* CoIn2O6Ti (#146), (0001) biaxial strain, ε = +0.75%: PET-OMat-S (machine-learned potential) volume 12 Å³/atom
* C18H14N2S4 (P21/c), +0.5% biaxial strain in the (100) plane: rVV10 volume 11 Å³/atom; vs experimental value: unstrained C18H14N2S4 (P21/c): volume 11.28 Å³/atom (295 K, diffraction)
* Mn5Ta (#189): WC total magnetic moment per atom 2.6 Bohr magnetons per atom
* Hf5Zn (P4/mmm): PBEsol computed bandgap energy 0.0 eV
* AlBGaSb3 (#8): PBEsol volume 25 Å³/atom
* Al4PtRh3 (#166): TM N(E) within ~0.2 eV of E_F 0.658 states/eV per atom
* Ag2Mn2O6Zn (#148): r²SCAN ΔE_f -1.4 eV per atom
* SbNO (Cc): AM05 (remark: doubtful: it relaxed to a cell whose proportions differ from the given one's by over 8%) bulk modulus B 21 GPa
* D019 Fe3Ga (P63/mmc), +1% uniaxial strain along [0001]: PBEsol N(E) within ~0.2 eV of E_F 0.741 states/eV per atom, spin polarization near the Fermi level 2.84 %, maximum spin magnetic moment on a single atom 2.171 μ_B, magnetocrystalline anisotropy energy (positive for an easy axis) -0.150 meV per atom, magnetocrystalline anisotropy energy density (positive for an easy axis) -2.068 MJ/m³, orbital magnetic moment of the most magnetic element 0.052 μ_B; vs experimental value: unstrained Fe3Ga (Fm-3m): ordered moment 1.5 μB (for Fe, 298 K, site A)
* AuLu2O6Sc (#2): mBJ CBM effective mass 1.93 m_0
* ClN (#225): RPA@r²SCAN (remark: doubtful: it includes the strain energy of another functional's geometry) ΔE relative to P-1 2713 meV per atom
* Bi2In5PSb2 (#119): MACE-MPA-0 (machine-learned potential) (remark: without LO-TO splitting) highest-frequency Γ mode without LO–TO splitting 265 cm-1